DFT results

DFT-r2SCAN predicts that GaHg2CuS4 in I-42m (remark: without LO-TO splitting) has a top optical phonon of 320 cm⁻¹.
MACE-MPA-0 (machine-learned potential) gives CrZnF6 in R-3 (-2.4% uniaxial strain parallel to [0001]) (remark: without LO-TO splitting) a top optical phonon of 573 cm⁻¹.
DFT-HSE06 gives SnRu3Sc2 in Cmmm (remark: without LO-TO splitting) a top optical phonon of 274 cm⁻¹.
DFT-r2SCAN predicts that ordered Mg0.4Cd0.4Hg0.2Te in Imm2 (+1.6% (100) biaxial strain, out-of-plane dimension fixed) (remark: without LO-TO splitting) has a top optical phonon of 239 cm⁻¹.
DFT-r2SCAN predicts that BaIrPdO6 in P312 (-2.4% biaxial strain in the (0001) plane) (remark: without LO-TO splitting) has a top optical phonon of 704 cm⁻¹.
Stillinger-Weber (force field) gives ordered ZnS0.375Se0.125Te0.5 in P3m1 (remark: without LO-TO splitting) a top optical phonon of 416 cm⁻¹.
DFT-PBEsol predicts that CaRhNiPb2 in I-4m2 (remark: without LO-TO splitting) has a top optical phonon of 194 cm⁻¹.
DFT-PBEsol predicts that AlPt2HfCa in I-4m2 (remark: without LO-TO splitting) has a top optical phonon of 304 cm⁻¹.
DFT-PBEsol predicts that TlY2CsSe4 in P-6m2 (+0.5% uniaxial strain parallel to [0001]) (remark: without LO-TO splitting) has a top optical phonon of 225 cm⁻¹.
DFT-r2SCAN predicts that ordered In0.2Ga0.8P0.4Sb0.6 in R3m (at a pressure of 2 GPa) (remark: without LO-TO splitting) has a top optical phonon of 366 cm⁻¹.
Experimentally, Na2CO3 (C2/m) has a highest zone-centre phonon of 1425 cm⁻¹ (film, 80 K, infrared absorption). DFT-PBEsol predicts that Na2CO3 in P63/mcm (remark: without LO-TO splitting) has a top optical phonon of 1408 cm⁻¹.
PET-OMAD-S (machine-learned potential) predicts that ordered ZnS0.75Te0.25 in P3m1 (remark: without LO-TO splitting) has a top optical phonon of 335 cm⁻¹.